At the r2SCAN level, monoclinic LaYSnI2 (P2/m) shows a magnetic moment of 0.00 μB per atom.
According to HSE06, tetragonal MgZrF6 (P42/mcm) has a computed band gap of 8.49 eV.
At the r2SCAN level, triclinic Ca3Ta2O8 (P1) shows a density of 6.09 g/cm³, an energy above competing phases of 25 meV/atom and a cohesive energy of 6.76 eV/atom.
According to r²SCAN+rVV10, orthorhombic PbCd2O4 (Pbam) has a density of 8.89 g/cm³, an energy above competing phases of -17 meV/atom and a cohesive energy of 3.69 eV/atom.
At the r2SCAN level, tetragonal BaTe3 (P-421m) shows a density of 5.97 g/cm³, an energy above competing phases of 6 meV/atom and a cohesive energy of 3.27 eV/atom.
At the PBE0 level, double perovskite Cs2NaYF6 shows a formation energy of -3.48 eV per atom.
At the r²SCAN+U level, orthorhombic Li2VBr4 (Cmmm) shows a computed band gap of 3.20 eV.
According to optB86b-vdW, hexagonal YAlO3 has a density of 4.60 g/cm³ and an energy above competing phases of 116 meV/atom. Experimentally, YAlO3 (orthorhombic, Pnma) has a density of 5.35 g/cm³ (single crystal, undoped).
According to PBE, Co3Ni (Pm-3m) has a formation energy of 0.00 eV per atom.
At the r2SCAN level, Mn2RhCu (I4/mmm) shows a density of 8.61 g/cm³, a cohesive energy of 4.28 eV/atom and a states at Fermi level of 0.12 per eV per atom.
At the r²SCAN+rVV10 level, monoclinic K2Tl3I5 (C2/m) shows a formation energy of -1.05 eV per atom.
According to r²SCAN+U, orthorhombic RbKCoO3 (Ama2) has a volume of 18.9 Å³ per atom.
According to PBE, PrIr4B4 (P42/n) (remark: 4f moments left out) has a magnetic moment of 0.00 μB per atom.
At the PBE level, TaW2ReOs4B2 (P4/mbm) shows a formation energy of -0.12 eV per atom.
According to BEEF-vdW, hexagonal LaPtP (P63/mmc) (compare: elements) has a formation energy in BEEF-vdW of -1.382 eV per atom and a spread of the formation energy over BEEF-vdW's ensemble of 0.121 eV per atom.
According to r2SCAN, orthorhombic CsBeAuS2 (Cmme) has a magnetic moment of 0.00 μB per atom.
At the PBEsol level, orthorhombic NaMnO2 (Cmc21) shows a density of 4.23 g/cm³. As measured, NaMnO2 (β, Pmmn) has a density of 4.2 g/cm³.
According to r2SCAN, cubic Zr3Tl (Pm-3n) has a magnetic moment of 0.00 μB per atom.
According to r²SCAN+rVV10, tetragonal RbPdCN (P4mm) has a computed band gap of 1.21 eV.
According to r²SCAN+rVV10, tetragonal Rb2CrCl5 (I4mm) has a formation energy of -1.93 eV per atom.
According to r2SCAN, orthorhombic Li4Mn2As3 (C222) has a magnetic moment of 0.44 μB per atom.
At the r2SCAN level, tetragonal LuU4N5 (I4/mmm) shows a density of 13.83 g/cm³, a cohesive energy of 6.61 eV/atom and a states at Fermi level of 0.554 per eV per atom.
According to derived from a Pourbaix diagram (r²SCAN+rVV10, with tabulated energies of ions and oxides), hexagonal TlMo3S3 (P63/m) has a largest driving force per Mo atom to decompose in water at pH 0 from −0.2 to 0.2 V of 1.00 eV.
According to r2SCAN, tetragonal Fe2HfO4 (I41/a) has a largest atomic moment of 3.32 μB, a magnetisation of 0.00 T, a size of the spin polarisation at Fermi level of 0.0 % and a lead of parallel spins over the best other order of -28 meV per magnetic atom.